* InNiBi in F-43m, (110) surface, 9.0 Å film: DFT (PBEsol) surface energy 0.6 J/m²
* Ti-Ni-Al compound TiNi₄Al₅ in P4/mmm, No. 123, (110) facet, slab thickness = 6.0 Å: HSE06 hybrid DFT density of electronic states g(E) within roughly 0.2 eV on either side of the Fermi level 0.431 states/eV per atom
* Y₃AsP₂O₁₂ in C222, No. 21: r2SCAN meta-GGA E_form -2.9 eV per atom
* HPbOI in Pnma, No. 62: HSE06 hybrid DFT theoretical electronic band gap 3.7 eV
* LaScNiS3 in P21/m, (010) surface, 5.6 Å film: r²SCAN+rVV10 ionization potential 3.8 eV
* Zn₂Ga₂N₂SO in Pm, No. 6: SevenNet-l3i5 (machine-learned potential) mean atomic volume 14 Å3/atom
* Ti-Mn-Fe compound Ti₅Mn₄Fe in P4/mmm, No. 123, (101) facet, slab thickness = 5.8 Å: PET-OMat-S (machine-learned potential) surface energy 2.3 J/m²
* 2H delafossite AgAlO₂, platinum substitutional on aluminum (Pt_Al), x_Pt = 12.5%: r2SCAN meta-GGA a-axis length 2.909 angstrom, lattice parameter c 12.44 angstrom, ⟨dNN⟩ (dopant site, 6-fold coordination) 2.037 angstrom, volume change per atom 3.502 %
* Ba2CuTeO6 in I4/mmm, neutral H interstitial, 30-atom cell: HSE06 hybrid DFT density of electronic states g(E) within roughly 0.4 eV on either side of the Fermi level 0.070 states/eV per atom, spin polarisation in the vicinity of the Fermi level -97.78 %, net spin magnetization integrated over the cell 2 μ_B, maximum atom-resolved spin moment 0.632 μ_B
* rubidium gallium phosphide (RbGaP) in C2/m, No. 12, (010) facet, slab thickness = 5.9 Å: HSE06 hybrid DFT mean distance to the closest neighbouring atom 2.626 angstrom, slab thickness d between the centres of the outermost atoms 5.224 angstrom, minimum interatomic distance 2.263 angstrom
* Ag6Cu in I4/mmm, Au substituting for Ag (site 1 of 3), 1 in 30: DFT-LDA density of electronic states g(E) within roughly 0.4 eV on either side of the Fermi level 0.273 states/eV per atom
* Sc-Pt-Al compound Sc₃Pt₂Al in Immm, No. 71: r2SCAN meta-GGA mean atomic volume 19 Å3/atom
* TaSn2Se6 in C2/m, sheet, 1 layer: r²SCAN+D3(BJ) density of electronic states g(E) within roughly 0.2 eV on either side of the Fermi level 0.176 states/eV per atom
* strontium nickel phosphide (SrNi₄P₂) in P4₂/mnm, No. 136: DFT (PBEsol) elastic tensor component C33 234.2 GPa, elastic tensor component C44 101.8 GPa, VRH Poisson's ratio 0.291, longitudinal sound velocity vl (polycrystalline) 6.090 km/s, transverse acoustic velocity vT in polycrystalline form 3.304 km/s, Debye temperature from elastic constants 464.5 K
* SrZnC₂N₄ in P2₁/m, No. 11, neutral strontium vacancy (V_Sr), supercell size: 32 atoms: DFT (PBEsol) (remark: doubtful) net spin magnetization integrated over the cell 0.428 μ_B, maximum atom-resolved spin moment 0.032 μ_B
* V₃AsN in Cmcm, No. 63: PET-OMAD-S (machine-learned potential) mean atomic volume 12 Å3/atom
* SrCuInS3 in Cmcm, neutral In-on-Sr antisite, 36-atom cell, from the pure elements: DFT (PBEsol) energy of formation 4.0 eV
* YZnAsO in R-3m, (11-20) surface, 9.8 Å film: DFT-LDA (remark: doubtful: it includes the strain energy of another functional's geometry) surface energy 1.1 J/m²
* calcium tungsten nitride (Ca₂W₂N₅) in C2/m, No. 12, (001) facet, slab thickness = 17.1 Å: HSE06 hybrid DFT density of electronic states g(E) within roughly 0.2 eV on either side of the Fermi level 0.192 states/eV per atom
* zirconium aluminum nitride (Zr₃AlN) in Cmcm, No. 63, (110) facet, slab thickness = 6.4 Å: r²SCAN+SOC electron work function 3.4 eV
* CuSO₄, ultrathin sheet: HISS theoretical occupied-unoccupied gap 4.552 eV, maximum atom-resolved spin moment 0.789 μ_B
* Cu2ZnGeS2Te2 in Fmm2, neutral Zn-on-Te antisite, 32-atom cell: SOGGA density of electronic states g(E) within roughly 0.4 eV on either side of the Fermi level 0.180 states/eV per atom
* rubidium cadmium chloride (Rb₄CdCl₆) in R3̄c, No. 167, cesium substitutional on rubidium (Cs_Rb) (8-fold site), 1-in-16 replacement: HSE06 hybrid DFT theoretical max. energy gap near EF 5.343 eV, theoretical occupied-unoccupied gap 5.343 eV
* Nb₂CuCS₂ in P3m1, No. 156, neutral copper-on-sulfur antisite defect (Cu_S) (6-fold site), pure-element reservoirs, 24-atom supercell: r2SCAN meta-GGA energy of formation 3.1 eV
* Hf3ZrRe8 in P3m1: r2SCAN meta-GGA mean atomic volume 17 Å3/atom
* BiTaO4 in P-1, Sr substituting for Ta (site 1 of 2), 1 in 4: HSE06 hybrid DFT theoretical max. energy gap near EF 1.724 eV, theoretical occupied-unoccupied gap 1.059 eV, net spin magnetization integrated over the cell 1 μ_B, maximum atom-resolved spin moment 0.235 μ_B [experiment: undoped BiTaO4 (P-1): band gap = 3.06 eV (powder, UV-vis diffuse reflectance)]
* Mn-Co-Pt compound Mn₃Co₄Pt in P4mm, No. 99, neutral cobalt vacancy (V_Co) (next to 4 Co and 8 Mn), pure-element reservoirs, 32-atom supercell: DFT (PBEsol) (remark: doubtful) energy of formation 2.5 eV
* lanthanum aluminum telluride (La₆AlTe₂) in P6̄2m, No. 189, (101̄0) facet, slab thickness = 7.5 Å: PET-MAD-S 1.6 (machine-learned potential) surface energy 0.6 J/m²
* CuAlSSe in I2₁2₁2₁, No. 24, tin substitutional on aluminum (Sn_Al), 1-in-8 replacement: r2SCAN meta-GGA substitutional energy 2.8 eV
* Pd-Zn-In compound Pd₈ZnIn₂ in C2/m, No. 12, (110) facet, slab thickness = 3.9 Å: WC electron work function 4.5 eV
* GeO, sheet: DFT (PBEsol) ionization potential 5.7 eV
* mercury indium lead iodide (HgIn₂PbI₄) in C2/m, No. 12: r2SCAN meta-GGA effective mass of electrons 0.33 mₑ